r2SCAN+D3(BJ) gives TaZr2Te6 [P-3m1, trigonal] an E_f of -0.81 eV/atom.
r2SCAN meta-GGA gives Au2HfCl2Br4 [C2/m] (on the lattice of Tl2HfCl2Br4) (remark: without LO-TO splitting) an ω_max(Γ) of 257 cm^-1.
r2SCAN+rVV10 gives Hg3Zn4Se7 [R3, rhombohedral] a calculated bandgap energy of 0.63 eV.
MACE-MPA-0+D3(BJ) (machine-learned potential) gives BaSrZrPdO6 [F-43m] a Θ_D (elastic) of 469.2 K.
SCAN+rVV10 gives TiNbMo4 [P-3m1, trigonal] a density of states within about 0.2 eV of the Fermi energy of 0.729 states/eV per atom.
HSE06 hybrid DFT gives YNbO4 [Cmmm, orthorhombic] a calculated bandgap energy of 3.88 eV. Experimentally, YNbO4 (monoclinic fergusonite, C2/c) has a band gap of 4.55 eV (powder, UV-vis diffuse reflectance).
HSE06 hybrid DFT gives Ge2BiSbSe5 [Cm] (+1% uniaxial strain along [100]) a calculated direct band gap of 0.596 eV, an E(ε) − E(0) of 0.371 meV atom⁻¹ and a σ (uniaxial, tension positive) of 0.476 GPa.
HSE06 hybrid DFT predicts that Co2NiSi3P6 [C2, monoclinic] (remark: doubtful) has a calculated bandgap energy of 0.29 eV.
PET-OMat-S (machine-learned potential) predicts that PtIn4 [Pm-3m, cubic] (remark: without LO-TO splitting) has an ω_max(Γ) of 220 cm^-1.
SevenNet-0 (machine-learned potential) predicts that AgPS [Pnma, orthorhombic] has a G_VRH of 7.87 GPa, a Hill-averaged Young's modulus of 22.00 GPa, an isotropic Poisson ratio (VRH) of 0.397, a longitudinal sound speed in the polycrystalline material of 3.268 km/s, a transverse wave speed c_T in a polycrystalline solid of 1.349 km/s and a Θ_D (elastic) of 162.5 K.
HSE06 hybrid DFT gives BaCaAg4S4 [C2/m, monoclinic] an a-axis lattice constant of 15.91 Å, a cell length b of 4.316 Å, a unit-cell edge length c of 7.476 Å, a theoretical density of 5.399 g/cm³, an avg. NN distance r_NN of 2.703 Å and an angle between the a and c axes of the conventional cell of 118.0 °.
HSE06 hybrid DFT predicts that cubic Ca2Si (uniaxial strain ∥ [001]: +1.5%) has a calculated bandgap energy of 1.01 eV. As measured, unstrained Ca2Si (Pnma) has a band gap of 0.9 eV (298 K, from conductivity slope or optical absorption edge, not stated which).
r2SCAN meta-GGA gives Ce3CoSn [Pm-3m, cubic] (remark: doubtful) an E_f of -0.37 eV/atom.
r2SCAN meta-GGA predicts that VW2N3 [R32, rhombohedral] has a calculated bandgap energy of 0.00 eV.
SevenNet-0 (machine-learned potential) gives SrZn3Ag2 [P6/mmm, hexagonal] a G_VRH of 15.12 GPa, a Hill-averaged Young's modulus of 41.51 GPa, an elastic stiffness c11 of 68.29 GPa, an elastic stiffness c12 of 38.42 GPa, an elastic stiffness c13 of 47.54 GPa and an elastic stiffness c33 of 99.40 GPa.
GGA-PBEsol gives TlIn3Br4 [Cmmm, orthorhombic] (remark: doubtful) an electron effective mass of 0.24 m₀.
GGA-PBEsol gives Cs2NaCdF6 [Fm-3m, cubic] ((001) plane strained biaxially by +2.4%) a frequency of the lowest Γ-point optical mode (negative values denote imaginary frequencies) of 60.00 cm^-1.
MACE-MPA-0 (machine-learned potential) gives K2PbSnCl6 [R3, rhombohedral] a G_VRH of 4.58 GPa, a Hill-averaged Young's modulus of 12.50 GPa, an elastic stiffness c11 of 21.67 GPa, an elastic stiffness c12 of 14.20 GPa, an elastic stiffness c13 of 13.26 GPa and an elastic stiffness c33 of 16.91 GPa.
r2SCAN meta-GGA gives CsTaF3 [Pm-3m, cubic] (cell parameters taken from CsVF3) (remark: doubtful: the cells may be in different spin or electronic states, so their differences needn't come from the stated change) an ω_max(Γ) of the simulation cell of 482.8 cm^-1.
DSH gives LiCd2AlSe4 [I-4, tetragonal] (at a pressure of 2 GPa) a calculated direct band gap of 3.359 eV.
GW (G0W0@HSE06) predicts that Ba2MgS2Cl2 [I4/mmm, tetragonal] has a calculated bandgap energy of 4.30 eV.
r2SCAN meta-GGA gives Zr4Ta4Se3S [I4mm, tetragonal] a density of states within about 0.4 eV of the Fermi energy of 0.482 states/eV per atom.
HSE06 hybrid DFT predicts that ScNi3B2 [P6/mmm, hexagonal] has a density of states within about 0.4 eV of the Fermi energy of 0.413 states/eV per atom.
HSE06 hybrid DFT gives rock-salt ScN [Fm-3m] (remark: without LO-TO splitting) an ω_max(Γ) of 311 cm^-1. Measurements on ScN (Fm-3m) find a highest zone-centre phonon of 340.7 cm⁻¹ (film, spectroscopic ellipsometry).
r2SCAN+D3(BJ) gives LuSbI6 [C2, monoclinic] ((001) plane strained biaxially by -1%) an E(ε) − E(0) of 0.896 meV atom⁻¹ and a mean in-plane stress σ_∥ (positive = tensile) of -0.349 GPa.
r2SCAN meta-GGA predicts that RbIn2TlSe4 [P-6m2, hexagonal] ((10-10) plane strained biaxially by -1%) has a frequency of the lowest Γ-point optical mode (negative values denote imaginary frequencies) of 34.24 cm^-1, a mean high-frequency relative permittivity of 7.756 and a direction-averaged n(0) of 2.785.
HSE06 hybrid DFT predicts that Ag2O3 [Fdd2, orthorhombic] ((100) plane strained biaxially by -1%) has a calculated bandgap energy of 1.96 eV.
HSE06 hybrid DFT gives Pt5Rh [P4/mmm, tetragonal] (remark: doubtful: it includes the strain energy of another functional's geometry) an E_f of 0.00 eV/atom.
vdW-DF gives Mg2Zn2Se3Te [C2] a cell volume per atom of 28.5 A^3/atom.
DFT-LDA predicts that MnFe2Si [Fm-3m, cubic] ((110) plane strained biaxially by +0.8%) has a magnetic moment per atom of 0.75 Bohr magnetons per atom. Experimentally, unstrained MnFe2Si (L21, Fm-3m) has a saturation moment per atom of 0.44 μB (spontaneous magnetisation at 4.2 or 5 K).
r2SCAN meta-GGA gives Zn5Se2Te3 [I-4m2, tetragonal] (remark: without LO-TO splitting) an ω_max(Γ) of 216 cm^-1.
r2SCAN meta-GGA gives KAgAsCl6 [C2, monoclinic] a cell volume per atom of 29.3 A^3/atom.